Calculated properties

Task: estimate the DFT (PBEsol) result for Zn4S2SeTe (space group Pm) (-2.4% biaxial strain in the (001) plane).
Answer: volume 21 Å³ per atom

Q: What does MACE-MPA-0+D3(BJ) (machine-learned potential) give for C4H6Cl10Ge4 (space group P-1) (-1% uniaxial strain along [010])?
A: The volume is 21 Å³ per atom.

Q: What does r²SCAN+rVV10 give for B2 TiAu (space group Pm-3m) (at 5 GPa)?
A: The volume is 17 Å³ per atom.
In experiments on TiAu (Pm-3m) at ambient pressure, the volume is 17.23 Å³/atom (diffraction).

Task: estimate the DFT (PBEsol) result for 4H-SiC (initial space group P63mc).
Answer: volume 10 Å³ per atom
In experiments on SiC (R3m), the volume is 10.36 Å³/atom (diffraction).

Q: What does rVV10 give for RhCuF6 (space group C2/m) (C2/m site ordering, fraction of unlike pairs = 33%)?
A: The volume is 13 Å³ per atom.

Task: estimate the hybrid DFT (HSE06) result for SrMoO4 (space group I4_1/amd).
Answer: volume 17 Å³ per atom
Measurements on SrMoO4 (I41/a) find a volume of 14.55 Å³/atom (diffraction).

Q: What does DFT (LDA) give for AgAlS2 (space group R3m)?
A: The volume is 18 Å³ per atom.
As measured, AgAlS2 (P3m1) has a volume of 18.14 Å³/atom (diffraction).

Task: estimate the PET-OMAD-S (machine-learned potential) result for Bi (space group Pnma) (started as P21/m).
Answer: volume 33 Å³ per atom
Experimentally, Bi (R-3m) has a volume of 35.07 Å³/atom (78 K, diffraction).

Q: What does DFT (r2SCAN) give for W3Si5C8 (space group P3m1)?
A: The volume is 11 Å³ per atom.

Task: estimate the PET-OMat-S (machine-learned potential) result for La5Cd2Sn (space group I4/mcm).
Answer: volume 32 Å³ per atom

Q: What does MACE-MPA-0 (machine-learned potential) give for W2Mo3Ni (space group Cm)?
A: The volume is 15 Å³ per atom.

Q: What does PET-OMat-S (machine-learned potential) give for MgCdS2 (space group P4/mmm)?
A: The volume is 20 Å³ per atom.

Q: What does SevenNet-0 (machine-learned potential) give for Hf2SnGeO8 (space group Pmmm)?
A: The volume is 12 Å³ per atom.

Task: estimate the DFT (PBEsol) result for Co5AlCu (space group I4mm).
Answer: volume 11 Å³ per atom

Task: estimate the rVV10 result for Ta2Se5 (space group Pmmn).
Answer: volume 33 Å³ per atom

Q: What does DFT (LDA) give for HfReSe3Te (space group P3m1)?
A: The volume is 22 Å³ per atom.

Task: estimate the hybrid DFT (HSE06) result for YCuO3 (space group R-3c) ((0001)-plane biaxial strain: -0.8%).
Answer: volume 11 Å³ per atom

Task: estimate the DFT (r2SCAN) result for Nb3Mo2Cu (space group P4/mmm).
Answer: volume 16 Å³ per atom

Task: estimate the BEEF-vdW result for Sr4Zn (space group I4/mmm) ((100)-plane biaxial strain: +2.4%).
Answer: volume 47 Å³ per atom

Task: estimate the DFT (r2SCAN) result for Mo2VSi2 (space group P4/mbm) (-2.4% biaxial strain in the (001) plane).
Answer: volume 14 Å³ per atom

Q: What does BEEF-vdW give for Co3Ni3Ge2Si4 (space group Pm)?
A: The volume is 12 Å³ per atom.

Task: estimate the DFT (PBEsol) result for Cu3Au-type TiPt3.
Answer: volume 15 Å³ per atom
When it is measured, the volume is 14.80 Å³/atom (diffraction).

Q: What does optB86b-vdW give for MgHfNi4 (space group F-43m)?
A: The volume is 13 Å³ per atom.

Task: estimate the rev-vdW-DF2 result for SiSe2 (space group P21/c).
Answer: volume 27 Å³ per atom
In the lab, SiSe2 (Ibam) shows a volume of 28.28 Å³/atom (diffraction).